DFT results

With DFT (PBEsol), we obtain for Cu2CaSiSe4 in I-42m a volume of 22.6 Å³ per atom.

Calculations on Zr2Zn3In in Pmm2 with DFT (PBEsol) yield a volume of 17.8 Å³ per atom.

With HSE06 hybrid DFT, we obtain for Ti3Mo3N4 in P4mm a volume of 10.8 Å³ per atom.

Calculations on NbV2 in Fd-3m with HISS yield a volume of 14.7 Å³ per atom.

Calculations on Ca3Ta2O8 in R-3m with MACE-MPA-0 (machine-learned potential) yield a volume of 15.1 Å³ per atom.

Calculations on Ba2SrO3 in Cmcm (at p = 1.5 GPa) with TM yield a volume of 18.8 Å³ per atom.

Calculations on In3Ga2P4Sb in Cm with DFT-LDA yield a volume of 24.3 Å³ per atom.

Calculations on spinel ZnGa2O4 (-1.5% [110] uniaxial strain) with SevenNet-0+D3(BJ) (machine-learned potential) yield a volume of 10.5 Å³ per atom.

Calculations on GaAl3N4 in P-43m (+0.75% biaxial strain in the (001) plane) with r2SCAN meta-GGA yield a volume of 10.7 Å³ per atom.

Calculations on PdB in I4/mmm with TPSS yield a volume of 13.5 Å³ per atom.

Calculations on Mo2Zn in P-3m1 with DFT (PBEsol) yield a volume of 14.8 Å³ per atom.

Calculations on AgCuGa2O4 in P-6m2 (at p = 3 GPa) with r2SCAN meta-GGA yield a volume of 11.2 Å³ per atom.

Calculations on Sc2ZnGeN4 in I-4 with r²SCAN+D3(BJ)-ATM yield a volume of 12.8 Å³ per atom.

Calculations on MgY2HfO6 in R3 with vdW-DF2 yield a volume of 13.5 Å³ per atom.

With r2SCAN meta-GGA, we obtain for AgSbSn in I4mm a volume of 24.2 Å³ per atom.

With DFT (PBEsol), we obtain for BiAlTe3 in P2_1/m a volume of 31.0 Å³ per atom.

With SCAN, we obtain for Pb3Hg2SeTe4 in R-3m a volume of 30.4 Å³ per atom.

With r2SCAN meta-GGA, we obtain for TiFeCoSi in I-4m2 a volume of 11.5 Å³ per atom.

With r²SCAN+rVV10, we obtain for Ir2GaAl in P4/mmm a volume of 13.6 Å³ per atom.

With PBEsol+SOC, we obtain for In2GaAlP4 in P3m1 (at 6 GPa) a volume of 21.2 Å³ per atom.

With MACE-MPA-0 (machine-learned potential), we obtain for ScGaCO in R-3m a volume of 12.0 Å³ per atom.

With r2SCAN meta-GGA, we obtain for Fr2CuAgO4 in Amm2 a volume of 24.3 Å³ per atom.

Calculations on AcRhH6 in R-3m with DFT (PBEsol) yield a volume of 9.6 Å³ per atom.

With HSE06 hybrid DFT, we obtain for Ca2ScSe3 in Immm a volume of 23.7 Å³ per atom.

With PET-MAD-S 1.6+D3(BJ) (machine-learned potential), we obtain for Li2MgCdAs2 in P-4m2 a volume of 19.5 Å³ per atom.

With r2SCAN meta-GGA, we obtain for Sn3Se2I2 in C2/m a volume of 36.1 Å³ per atom.

Calculations on Fe2CoSi in C2/m with DFT (PBEsol) (remark: doubtful: it relaxed to a cell whose proportions differ from the given one's by over 8%) yield a volume of 10.7 Å³ per atom.

Calculations on YScAg4 in C2/m with SevenNet-0 (machine-learned potential) yield a volume of 20.6 Å³ per atom.

Calculations on SnZrSSe3 in P3m1 with BEEF-vdW yield a volume of 27.7 Å³ per atom.

Calculations on Ge5Si in I-4m2 with HSE06 hybrid DFT yield a volume of 22.3 Å³ per atom.

Experiment gives Al2O3 (R-3c) a volume of 8.48 Å³/atom (diffraction). With r2SCAN meta-GGA, we obtain for Al2O3 in Pbcn a volume of 8.3 Å³ per atom.

With r²SCAN+rVV10, we obtain for Pt2CoAl in P4/mmm a volume of 13.7 Å³ per atom.